DFT results

## BaPbSn2O6 in P4/mmm, #123
HSE03 results
computed bandgap: 2.62 eV

## La2ScAlO6 in I4/m, #87, +1.5% isotropic strain within the (100) plane
PET-MAD-S 1.6 (machine-learned potential) results
E_strain: 5.881 meV/atom
avg. in-plane stress (+ = tension): 5.078 GPa

## GeVCSn in R3m, #160
r²SCAN+rVV10 results
computed bandgap: 0.00 eV

## LaYAl2O6 in R32
GGA-PBEsol results
atomic volume: 10.5 Å3/atom

## Hf2ZrTiO8 in Pmm2, -2% biaxial strain in the (001) plane
GGA-PBE results
atomic volume: 19.9 Å3/atom

## ScTaCl8 in P2, #3
PBE+D3(BJ) results
computed bandgap: 2.07 eV

## PtS2, 2D sheet
DFT-LDA results
electron affinity (EA): 4.76 eV

## RbKTa2O6 in Amm2, #38
GGA-PBEsol results
remark: doubtful
hole conductivity effective mass (directional harmonic mean): 1.417 m_e

## LiAuTe in Fddd, +3% uniaxial strain along [010], other dimensions held
GGA-PBE results
computed bandgap: 1.21 eV

## PbCaTi2O6 in P4/mmm, #123, under an applied pressure of 4.5 GPa
optB86b-vdW results
computed bandgap: 1.92 eV

## cubic double perovskite Sr2AlSbO6
GGA-PBE results
static dielectric constant κ: 20.8

## TaNiSi4 in F222, #22
LAK results
remark: doubtful: it includes the strain energy of another functional's geometry
formation enthalpy: 0.12 eV/atom

## SrHfTe6, 2D sheet
BLYP results
mean density of states in a window of roughly ±0.2 eV centred on EF: 0.465 states/eV per atom

## Co2CuAl in P-6m2, #187
MACE-MPA-0 (machine-learned potential) results
remark: without LO-TO splitting
highest optical phonon frequency at Γ: 314 cm-1

## rock-salt AlP in Fm-3m
SevenNet-l3i5 (machine-learned potential) results
bulk modulus: 102 GPa
experiment: AlP (F-43m): bulk modulus = 95 GPa

## Nb2CN in Pmmm, #47, under uniaxial strain of +1.5% in the [010] direction
MACE-MPA-0 (machine-learned potential) results
atomic volume: 11.2 Å3/atom

## PtCo3Ge2Si2 in Pm, #6
TPSS results
remark: doubtful: it includes the strain energy of another functional's geometry
formation enthalpy: -0.42 eV/atom

## Zn2As2O7 in C2/m, #12, [010] axis strained by +2%, remaining dimensions unchanged
GGA-PBE results
hole conductivity effective mass (directional harmonic mean): 1.737 m_e
E_strain: 2.099 meV/atom
longitudinal stress in uniaxial tension (+) or compression (−): 3.064 GPa

## Zr2Ti2NbN5 in C2/m, #12, -2% isotropic strain within the (001) plane
rev-vdW-DF2 results
mean density of states in a window of roughly ±0.2 eV centred on EF: 0.387 states/eV per atom
E_strain: 14.69 meV/atom
avg. in-plane stress (+ = tension): -11.18 GPa

## T2-Mo5B2Si, under an applied pressure of 7.5 GPa
r²SCAN results
lattice parameter a: 5.982 Å
unit-cell edge length c: 11.00 Å
density: 8.936 g cm⁻³
⟨dNN⟩: 2.279 Å
shortest bond length from Si to its first coordination sphere: 2.545 Å
distance from Si to its farthest first-shell neighbor: 2.750 Å
experiment: Mo5B2Si (T2, I4/mcm) at ambient pressure: density = 8.81 g/cm³; Mo5B2Si (tetragonal, I4/mcm) at ambient pressure: a = 5.998, c = 11.027 Å

## ZrGeO4 in I-4m2, #119
GGA-PBE results
remark: without LO-TO splitting
highest optical phonon frequency at Γ: 691 cm-1
experiment: ZrGeO4 (I41/a): highest zone-centre phonon = 802 cm⁻¹ (powder, Raman spectroscopy)

## pyrite-type CuS2, under uniaxial strain of -1% in the [111] direction
PET-OMat-S (machine-learned potential) results
E_strain: 0.491 meV/atom
longitudinal stress in uniaxial tension (+) or compression (−): -0.964 GPa

## CoNiSi2 in Pmc21
GGA-PBE results
mean density of states in a window of roughly ±0.2 eV centred on EF: 0.329 states/eV per atom

## Ge2SiN4 in R3m, #160
PBE0@PBE results
computed min. direct gap: 3.890 eV

## rock salt GeSe in Fm-3m, #225
vdW-DF-cx results
formation enthalpy: -0.30 eV/atom
experiment: GeSe (Pnma): formation enthalpy = -50.3 kJ/mol (298.15 K)

## ordered Ba0.5Sr0.5O in R-3m, #166, -4.5% (0001) biaxial strain, out-of-plane dimension fixed
GGA-PBE results
E_strain: 50.06 meV/atom
avg. in-plane stress (+ = tension): -9.726 GPa

## Na2TaNbO6 in R3, #146, -1% isotropic strain within the (0001) plane
r²SCAN results
E_strain: 2.151 meV/atom
avg. in-plane stress (+ = tension): -2.870 GPa

## L12 ScIn3
GGA-PBE results
atomic volume: 23.4 Å3/atom
experiment: volume = 22.18 Å³/atom (diffraction)

## ordered SnS1.5Se0.5 in P3m1, #156, using the W2S3Se cell parameters
GGA-PBE results
mean density of states in a window of roughly ±0.2 eV centred on EF: 0.470 states/eV per atom

## ScGaSb2 in P3m1, #156
rSCAN results
electron band mass: 0.69 m_e

## NaCoF4 in Cmmm
SCAN results
computed bandgap: 1.53 eV

## YSc3Al2N6 in Pmm2, #25
GGA-PBE results
remark: doubtful
electron band mass: 0.32 m_e